First-principles data

Crystal	Symmetry	Case	Method	Remark	Result	expt.
CdMnBr3Cl	-	sheet	PBEsol	-	conduction band minimum below the vacuum level 4.39 eV	-
sodium thiophosphate	-	(001) surface slab, ca. 14 Å thick, in the ordered crystal's own setting, outermost S sites occupied by O	HSE06@PBE	-	conduction band minimum below the vacuum level 2.25 eV	-
ZnSn3O4	I4mm	sheet, 3 layers	PBE+D3(BJ)	-	CBM effective mass 0.52 m0	-
rhombohedral BiSbSTe$_{2}$	R3m	-	PBE+D3(BJ)	-	lowest zone-center optical phonon frequency (negative if imaginary) 42.98 1/cm	-
VIr3	Pm-3m	-	PBEsol+U	-	density of electronic states g(E) within roughly 0.4 eV on either side of the Fermi level 0.575 states/eV per atom	-
Pd	Fm-3m	Cu substituting for Pd, 1 in 27	PET-OMat-S (machine-learned potential)	-	energy of substitution -0.26 eV	-
orthorhombic platinum monogermanide(001) slab	-	9.3-Å-thick slab	PBE	-	work function Φ 4.63 eV	-
monoclinic AlGaO$_{3}$	-	-	r2SCAN	doubtful: it includes the strain energy of another functional's geometry	excess enthalpy over a mechanical mixture of C2/m Ga$_{2}$O$_{3}$ and C2/m Al$_{2}$O$_{3}$ -5.439 meV/atom	-
monoclinic Mg$_{6}$ZnCdO$_{8}$	Cm	-	PW91	-	hole effective mass (harmonic mean over directions) 1.112 m0; excess enthalpy over a mechanical mixture of Pm Mg$_{3}$ZnO$_{4}$ and Pm Mg$_{3}$CdO$_{4}$ 3.787 meV/atom	-
tetragonal MgHg$_{2}$ZnTe$_{4}$	I-4	-	PET-OMat-S (machine-learned potential)	-	shear modulus (VRH average) 15.01 GPa; VRH Young's modulus 39.48 GPa; stiffness matrix element C11 46.80 GPa; stiffness matrix element C12 29.52 GPa; stiffness matrix element C13 29.68 GPa; stiffness matrix element C33 48.44 GPa	-
rhombohedral GST124	R-3m	$\mathrm{Ga_{Ge}}$ center, 1 out of 4	rev-vdW-DF2	doubtful: it includes the strain energy of another functional's geometry	energy of substitution -0.42 eV	-
monoclinic Ga$_{2}$Al$_{5}$PAs$_{6}$	Cm	-	PBE	-	mean bond length at the Ga site for 4-fold coordination 2.484 Å	-
orthorhombic Ag$_{3}$Cl$_{2}$Br(100) slab	Immm	6.0-Å-thick slab	PBE	-	surface energy σ 0.29 J m-2	-
monoclinic La$_{2}$LuScO$_{6}$	Pm	-	r2SCAN	doubtful: it includes the strain energy of another functional's geometry	excess enthalpy over a mechanical mixture of P21/m LaLuO$_{3}$ and P21/m LaScO$_{3}$ 23.94 meV/atom	-
Sb₂SSeTe	Pm, #6	-	PBE+D3(BJ)	-	mean interlayer distance 9.556 Å	-
trigonal HfTaSe$_{4}$	P-3m1	$\mathrm{V_{Hf}}^{0}$ center, 24-atom supercell, referenced to the pure elements	r2SCAN+D3(BJ)	-	formation enthalpy 7.35 eV	-
monoclinic Ge$_{5}$Si$_{4}$C$_{3}$	Cm	-	MACE-MPA-0 (machine-learned potential)	-	cell volume per atom 15.9 Å³ per atom	-
monoclinic Al$_{4}$AsSb$_{3}$	Cm	$\mathrm{V_{As}}^{0}$ center, 32 atoms per supercell	HSE06	-	total spin moment per cell 1 Bohr magnetons; maximum local spin moment 0.080 Bohr magnetons	-
orthorhombic sodium nitrite(010) slab	Imm2	5.4-Å-thick slab	HSE06@PBE	-	conduction band minimum below the vacuum level 3.19 eV	-
rhombohedral cesium calcium hydride	R-3m	$\mathrm{Na_{Ca}}$ center, ε$_{biaxial}$ = -1%, strain plane (111) in the ordered-cell basis, doping level 1/7	AM05	-	total spin moment per cell 0.999 Bohr magnetons; maximum local spin moment 0.044 Bohr magnetons	-
monoclinic SnSi$_{3}$O$_{8}$	P2	-	r2SCAN	-	computed energy band gap 4.70 eV	-
K2SnTe3	Cmce	(001) surface, 8.8 Å film	AM05	doubtful: it includes the strain energy of another functional's geometry	surface energy σ 0.18 J m-2	-
Mg2Ag5	Immm	-	PBEsol	-	density of electronic states g(E) within roughly 0.4 eV on either side of the Fermi level 0.279 states/eV per atom	-
WO3	Pm-3m	N substituting for O, 4.17% N	PBE	-	total spin moment per cell 1 Bohr magnetons; maximum local spin moment 0.435 Bohr magnetons	-
rhombohedral indium monotelluride	R3m	-	PET-MAD-S 1.6+D3(BJ) (machine-learned potential)	-	cell volume per atom 35.2 Å³ per atom	InTe (Fm-3m): volume = 29.22 Å³/atom (diffraction)
SnMoS4	P-6m2	Se substituting for S (next to 3 Mo), 1 in 16	MS2	doubtful: it includes the strain energy of another functional's geometry	energy of substitution 0.11 eV	-
tetragonal zirconium silicon sulfide(100) slab	P4/nmm	16.0-Å-thick slab	PBEsol	-	work function Φ 4.60 eV	-
orthorhombic BeTa$_{3}$Ga	Cmmm	-	PBEsol	-	density of electronic states g(E) within roughly 0.4 eV on either side of the Fermi level 0.517 states/eV per atom	-
orthorhombic Hg$_{2}$ZnTe$_{3}$(100) slab	Imm2	9.1-Å-thick slab	HSE06	-	conduction band minimum below the vacuum level 4.02 eV	-
tetragonal Hf$_{2}$N$_{2}$O(101) slab	I4/mmm	11.2-Å-thick slab	TPSS	-	conduction band minimum below the vacuum level 2.52 eV	-
cubic zinc telluride(110) slab	F-43m	10.6-Å-thick slab	LDA	-	average nearest-neighbour interatomic distance 2.554 Å; separation of the film's two opposite outermost atomic planes 8.830 Å; shortest interatomic distance 2.532 Å	-
AlCu	P-6m2	(11-20) surface, 8.3 Å film	r2SCAN	doubtful: the k-mesh, or the interpolation on it, may be too coarse	surface energy σ 1.24 J m-2	-